DFT results

| compound | space group | case | functional | remark | net magnetic moment [μB per atom] | experiment |
|---|---|---|---|---|---|---|
| MoCo2 | Fd-3m | on the lattice of TiCo2 | LDA (VWN) | - | 0.48 | - |
| monoclinic Ni2Pt | C2/m | - | LDA | - | 0.56 | - |
| GeCrTe3 | - | atomically thin sheet | TPSS | - | 0.60 | - |
| rhombohedral NiRh | R-3m | on the lattice of CoNi | GGA-PBEsol | - | 0.00 | - |
| rhombohedral Co3Mn | R-3m | -1.5% biaxial strain in the (0001) plane, other dimensions held | revPBE | - | 1.98 | unstrained Co0.75Mn0.25 (alloy, Fm-3m): saturation moment per atom = 0.5 μB (magnetisation) |
| lacunar spinel AlMo4S8 | F-43m | - | HSE | - | 0.08 | - |
| kappa-carbide AlFe3C | - | - | r²SCAN | - | 0.97 | - |
| orthorhombic TaVO2Se2 | Cmmm | - | r²SCAN | - | 0.00 | - |
| CoC2N2S2 | - | atomically thin sheet, +1% biaxial strain in its plane | GGA-PBE | - | 0.14 | - |
| hexagonal Mo2VTaSe8 | P-6m2 | - | r²SCAN | - | 0.08 | - |
| orthorhombic Mn3MgF8 | Immm | - | LDA+U | - | 0.42 | - |
| tetragonal FeLi2Te2 | P-4m2 | -0.5% biaxial strain in the (001) plane | GGA-PBEsol | not the ground state | 0.78 | - |